S (P3121) by PBE+D3(BJ) -> hole effective mass mh* harmonically averaged over directions 0.812 m₀, arithmetic mean of the Voigt and Reuss shear moduli 9.32 GPa, VRH Young's modulus 23.46 GPa, C11 14.05 GPa, C12 5.02 GPa; vs experimental value: S (Fddd): Young's modulus 19.5 GPa; S (orthorhombic, Fddd): shear modulus 5.3 GPa (single crystal, 298 K, isotropic aggregate value)
Ta₂O₅ (Cm), +3% uniaxial strain parallel to [001] by GGA-PBE -> cell volume per atom 13.4 Å³/atom; vs experimental value: unstrained Ta2O5 (Pmmm): volume 12.73 Å³/atom (diffraction)